Lu3TaO7 (C2221) | r2SCAN | heat of formation -3.7 eV/atom
Ga2SnTe (I-42d) | HSE06 | heat of formation -0.2 eV/atom
wolframite-type ScTaO4 | r2SCAN | heat of formation -3.5 eV/atom
CaCu6Ge2 (P4/mmm) | PBEsol | heat of formation -0.2 eV/atom
Pt8Zn (I4/mmm) | r2SCAN | heat of formation -0.2 eV/atom
Y2Hf2N3 (C2/m) | r2SCAN | heat of formation -1.7 eV/atom
Ga4GeSb2Te (I-4) | HSE06 | heat of formation -0.2 eV/atom
NaCaMnO4 (Cmcm) | r2SCAN+U | heat of formation -2.2 eV/atom
SrPdCu (Imma) | r2SCAN | heat of formation -0.4 eV/atom
Ni2InO4 (Fd-3m) | r2SCAN | heat of formation -1.3 eV/atom
Ba2ZrS4 (I4/mmm) | r2SCAN+rVV10 | heat of formation -2.2 eV/atom
Li2ZnMnF6 (R3) | r2SCAN | heat of formation -2.9 eV/atom
BiNiSe (P213) | r2SCAN+rVV10 | heat of formation -0.3 eV/atom
CaAl2P2 (P63/mmc) | HSE06 | heat of formation -0.9 eV/atom
TlHoTe2 (R-3m) | r2SCAN | heat of formation -1.2 eV/atom
SrCo2(AsO4)2 (P-1) | r2SCAN+U | heat of formation -1.8 eV/atom
Zr5Al3 (I4/mcm) | r2SCAN | heat of formation -0.4 eV/atom [experimental value: formation enthalpy = -384 kJ/mol (Knudsen effusion)]
Li3ErI6 (C2) | r2SCAN+rVV10 | heat of formation -1.5 eV/atom
BiGaTeO6 (P-31c) | HSE06 | heat of formation -1.3 eV/atom
MgMn2O4 (I41/amd) | r2SCAN | heat of formation -2.4 eV/atom
RbAlTi3O8 (Cm) | r2SCAN | heat of formation -3.2 eV/atom
Sr2FeUO6 (P21/c) | r2SCAN+U | heat of formation -3.0 eV/atom
Sc3AlN (Pm-3m) | r2SCAN | heat of formation -1.2 eV/atom
La4Ce7O20 (P-1) | r2SCAN | heat of formation -3.7 eV/atom